Simulation summary

At the r2SCAN+rVV10 level, orthorhombic KNa2Sn2I7 (Imm2) shows an atomic volume of 40.8 Å^3/atom. At the r2SCAN+U level, trigonal PbInNpCl6 (P-31c) shows an atomic volume of 34.7 Å^3/atom. According to r²SCAN, cubic ScRhPdBi (F-43m) has an atomic volume of 18.1 Å^3/atom. According to r²SCAN, tetragonal CuInV4S8 (I-4m2) has an atomic volume of 18.4 Å^3/atom. At the r²SCAN level, FeIr2Ge4 (C2/m) shows an atomic volume of 17.0 Å^3/atom. At the r²SCAN level, orthorhombic La5Pb4 (Pnma) shows an atomic volume of 34.8 Å^3/atom. At the r2SCAN+rVV10 level, Fr3Hg2Cl7 (I4/mmm) shows an atomic volume of 32.7 Å^3/atom. At the r2SCAN+rVV10 level, Fr2Hg3Ge2S8 (P-1) shows an atomic volume of 28.3 Å^3/atom. At the r²SCAN level, orthorhombic Ti3SiN (Cmcm) shows an atomic volume of 13.0 Å^3/atom. According to r²SCAN, tetragonal Hf2ZrRu (P4/mmm) has an atomic volume of 19.7 Å^3/atom. At the r²SCAN level, hexagonal TmAlCO (P6_3mc) shows an atomic volume of 12.8 Å^3/atom. According to r²SCAN, orthorhombic Ba3Sn5 (Fdd2) has an atomic volume of 37.9 Å^3/atom. As measured, Ba3Sn5 (Cmcm) has a volume of 34.51 Å³/atom (diffraction).